| crystal | symmetry | case | method | remark | result | observed |
|---|---|---|---|---|---|---|
| Ta2Te2S | P21/m | - | PBEsol | - | logarithmically averaged phonon energy ħω_log including SOC 12.2 meV; London magnetic penetration depth of the defect-free crystal with spin-orbit coupling (SOC) 128 nm; ξ0 (clean limit, with SOC) 208 nm; superconducting gap variation over the Fermi surface with SOC 81 %; twice the first moment of the Eliashberg function α²F(ω) with SOC 180 meV² | - |
| scandium nickel germanide Sc3Ni4Ge4 | Immm | (015) facet, no spin | r²SCAN | - | specific surface energy 1.61 J m⁻² | - |
| magnesium tantalum oxide MgTa2O6 | P42/mnm | - | DD-r²SCANH with spin-orbit coupling | - | theoretical band gap 5.19 eV | optical gap = 4.28 eV (at an unstated temperature, from the absorption edge in transmission, on a single crystal) |
| scandium indium selenide ScInSe3 | Cmc21 | - | r²SCAN+rVV10 | - | formation energy from the elements -1.30 eV/atom | - |
| Hf7ZrO16 | P1 | gap: HSE06, wavelength: 532, thickness: 500 | r²SCAN with independent particles and HSE06's gap | - | difference in optical absorption threshold between polarizations 0.08 eV; α at λ = 532 nm 0.00 per μm; theoretical maximum solar cell efficiency for a film 500 nm thick 0.0 %; ion-clamped dielectric constant within the independent-particle approximation (IPA) 4.41; Abbe value 48.2 | - |
| α-BiTaO4 | - | - | HSE06 | - | theoretical direct band gap 4.49 eV | BiTaO4 (P-1): band gap = 2.77 eV (powder, UV-visible diffuse reflectance) |
| Sr2Au3As | Fmmm | - | PBEsol | - | G 23 GPa; tensile modulus 62 GPa | - |
| barium yttrium zinc oxide BaY2ZnO5 | Pnma | (011) facet | r²SCAN+rVV10 | - | specific surface energy 1.28 J m⁻² | - |
| TmSc2Bi | P4/mmm | - | r²SCAN | - | formation energy from the elements -0.38 eV/atom | - |
| iron aluminum silicide Fe3AlSi2 | P6/mmm | - | r²SCAN | - | bulk modulus B 148 GPa | - |
| MgTiF6 | R-3 | - | r²SCAN+rVV10 | - | ρ_calc 3.14 g cm⁻³; E_hull (compound itself excluded from the hull) -55 meV/atom; cohesion energy 5.29 eV/atom | - |
| Gd3CuO6 | P-1 | (012) surface | r²SCAN+U | - | specific surface energy 1.16 J m⁻² | - |
| manganese silicide MnSi2 | P4/mmm | - | r²SCAN | - | ρ_calc 4.81 g cm⁻³; E_hull (compound itself excluded from the hull) 44 meV/atom; cohesion energy 4.38 eV/atom; density of states at the Fermi energy 0.35 per eV per atom | MnSi2 (tetragonal): density = 5.24 g/cm³ |
| TiIn intermetallic | P4/mmm | - | r²SCAN | - | ρ_calc 6.97 g cm⁻³; E_hull (compound itself excluded from the hull) -26 meV/atom; cohesion energy 3.80 eV/atom; density of states at the Fermi energy 0.37 per eV per atom | - |
| LiSb4Te7 | P-3m1 | wavelength: 750, thickness: 10 | r²SCAN+rVV10, for the best-conducting or the mean polarisation | above a zero of ε1 at 0.18 eV that is too damped to count | lowest plasmon energy ħω_p (highest-conductivity or averaged polarization) 16.35 eV | - |
| (11-1) arsenopyrite-type RuSbS surface | - | - | r²SCAN+rVV10 | - | specific surface energy 1.51 J m⁻² | - |
| magnesium ruthenium oxide MgRu2O6 | P42/mnm | - | r²SCAN | - | atomic volume 10.6 A^3/atom | - |
| La2Zr3Si4 | P21/c | (20-1) surface | r²SCAN | - | vacuum work function 3.39 eV | - |
| calcium vanadium oxide CaV2O6 | C2/m | - | r²SCAN | - | ρ_calc 3.10 g cm⁻³; E_hull (compound itself excluded from the hull) -11 meV/atom; cohesion energy 5.98 eV/atom | - |
| pyrochlore Gd2Zr2O7 | - | - | HSE06, on the structure from r²SCAN, of the electrons alone, at long wavelengths | - | HSE06 birefringence 0.000; n_HSE06 2.047 | - |
| defect chalcopyrite HgIn2Te4 | I-4 | wavelength: 670, thickness: 2500, diameter: 30, bias: 5, gap: HSE06, bands: semilocal, shift: 0.8 | AMSET (on r²SCAN's bands) | with an input set by hand | electron mobility in the photodiode 588.5 cm²/(V s); hole mobility in the photodiode 94.4 cm²/(V s) | - |
| CuGa3As2Te2 | P-4m2 | - | HSE06 | - | theoretical band gap 0.86 eV | - |
| zirconium tantalum carbide Zr4Ta2C5 | C2/m | - | r²SCAN | - | ħω_p (r²SCAN) 3.74 eV; r2SCAN resistivity of a square wire of width 8 nm at 300 K 42.3 μΩ·cm; phonon-limited resistivity at 77 K from the Ziman formula (r2SCAN) 2.02 μΩ·cm; electron transport lifetime τtr at 300 K (Drude model, r2SCAN) 14.8 fs; temperature coefficient of the phonon-limited resistivity at 300 K in r2SCAN 0.474 % per K; ratio of the largest to the smallest principal resistivity calculated with r2SCAN 1.57 | - |
| titanium tin oxide TiSn2O6 | P42/mnm | - | HSE06 | - | static k value 23.1 | - |
| Li4Sr2MgSi2N6 | C2/m | - | r²SCAN | - | largest principal value of the r2SCAN BTE lattice thermal conductivity tensor at 300 K 3.72 W/m-K | - |
| Cu2HgSnTeS3 | Cm | - | HSE06 | - | theoretical direct band gap 0.54 eV | - |
| Heusler TbCu2In | - | - | r²SCAN+rVV10, from the optical spectrum | - | Drude plasma frequency 4.95 eV | - |
| Tl2Te3 | C2/c | - | r²SCAN, from the elastic constants | - | compressional wave speed in the polycrystal 2.10 km/s; S-wave velocity VS of the polycrystalline aggregate 1.08 km/s; elastic Debye temperature 110 K | - |
| calcium gallium oxide CaGa4O7 | C2/c | temperature: 300, mass of: Ca, mass: 10.0 | Boltzmann equation in r²SCAN, with Ca's mass set to 10 | - | share of κ_lat due to interband phonon tunnelling at 300 K (r2SCAN, Boltzmann equation, mass substitution on one element) 5.39 %; four-phonon scattering fraction for heat-carrying modes at 300 K from the Boltzmann transport equation with r2SCAN and an altered atomic mass for one element 9.2 %; κ-weighted median phonon MFP at 300 K with mass substitution on one element (Boltzmann transport, r2SCAN meta-GGA) 44.4 nm; lattice thermal conductivity along the a axis at 300 K from the Boltzmann transport equation in r2SCAN with the atomic mass of one element changed 6.73 W/m-K; b-axis lattice thermal conductivity at 300 K (BTE, r2SCAN) with the atomic mass of one element changed 6.54 W/m-K; phonon thermal conductivity in the c direction at 300 K from the BTE with r2SCAN force constants and one element assigned a different mass 10.49 W/m-K | - |
| OsSi | Pm-3m | - | r²SCAN | - | formation energy from the elements -0.35 eV/atom | OsSi (P213): formation enthalpy = -65.2 kJ/mol (298 K) |
| sodium indium chloride NaInCl3 | P-31m | - | r²SCAN+rVV10 | - | formation energy from the elements -1.61 eV/atom | - |
| TlScS2 | P63/mmc | start: r²SCAN | G₀W₀@r²SCAN | - | minimum over k of Ec(k) − Ev(k) in r2SCAN-based G0W0 3.10 eV; difference between the direct and fundamental band gaps (G0W0 from r2SCAN) 1.30 eV | - |